Calculated properties

r2SCAN predicts that the lead zirconium titanium oxide Pb3ZrTi2O9 [P4/mmm] has a mean atomic volume of 12.9 A^3/atom.
WC predicts that the calcium manganese iron phosphide CaMnFeP2 [I-4m2] (-1% biaxial strain in the (001) plane) has a calculated band gap of 0.00 eV.
As measured, Si3N4 (P63/m) has a static permittivity of 7.9 (β, ceramic, 298 K). PBE gives β-Si3N4 [P63/m] (started as P63/m) a total (electronic + ionic) dielectric constant of 8.2.
PBEsol predicts that the magnesium fluoride MgF2 [Imma] (started as Imma) (remark: doubtful: it includes the strain energy of another functional's geometry) has an energy relative to the rutile phase of 126.2 meV atom⁻¹.
LDA gives the ruthenium oxide RuO4 [C2/c] (remark: doubtful) a hole effective mass (harmonic mean over directions) of 1.732 m_e.
PW91 predicts that MnCoPt3Ni3 intermetallic [Pmm2] has a density of states within about 0.2 eV of the Fermi energy of 1.104 states/eV per atom, a spin polarization near EF of -54.21 % and a largest on-site spin moment of 3.622 μ_B.
PET-OMAD-S+D3(BJ) (machine-learned potential) predicts that ZrSi3O8 [P-4m2] (-1.5% biaxial strain in the (001) plane) has a mean atomic volume of 19.7 A^3/atom.
r2SCAN gives CsBiV2O7 [Pmc21] a calculated band gap on the k-point mesh, which may exceed the true gap (0 if below 0.1 eV) of 1.76 eV.
As measured, unstrained WS2 (P63/mmc) has c = 12.352 Å (synchrotron powder XRD) and a density of 7.51 g/cm³. PBE+D3(BJ) gives the tungsten sulfide WS2 [P6_3/mmc] (+3% uniaxial strain along [11-20]) a length of lattice vector c of 12.09 Å, a density of 7.724 g cm⁻³, an average nearest-neighbour interatomic distance of 2.399 Å, a min. S–1NN distance of 2.399 Å, a longest S bond length in the first coordination shell of 2.423 Å and an average lateral strain of -0.524 %.
PBE+D4 gives GaInN2 [Cm] (remark: doubtful: it includes the strain energy of another functional's geometry) a formation energy per atom of -0.23 eV per atom.
PBE predicts that Ag5CuIn2 intermetallic [Pmm2] has an a-axis lattice constant of 4.781 Å, a b lattice parameter of 5.901 Å, a length of lattice vector c of 5.177 Å, a density of 9.466 g cm⁻³, an average nearest-neighbour interatomic distance of 2.906 Å and a min. In–1NN distance of 2.900 Å.
PBEsol predicts that the lead ruthenium oxide PbRu3O8 [C2/m] (-1% uniaxial strain along [001]) has a longest O bond length in the first coordination shell of 2.357 Å and an average lateral strain of 0.460 %.
PET-OMat-S (machine-learned potential) gives a sheet of WTeSe (+1.5% biaxial strain in its plane) (remark: without LO-TO splitting) a top zone-centre optical mode of 271 cm⁻¹.
PBEsol predicts that SrCaMn2O6 [P4/mmm] (remark: not the ground state) has a formation energy per atom of -2.33 eV per atom.
When SnS2 (P-3m1) at ambient pressure is measured, the smallest direct gap is 2.88 eV (optical measurement). GW (G0W0 from PBE) gives 1T-SnS2 (at 6 GPa) a calculated min. direct gap of 2.331 eV.
Stillinger-Weber (force field) gives Cd2ZnSe3 [P3m1] (-1.5% biaxial strain in the (11-20) plane) a mean atomic volume of 25.4 A^3/atom.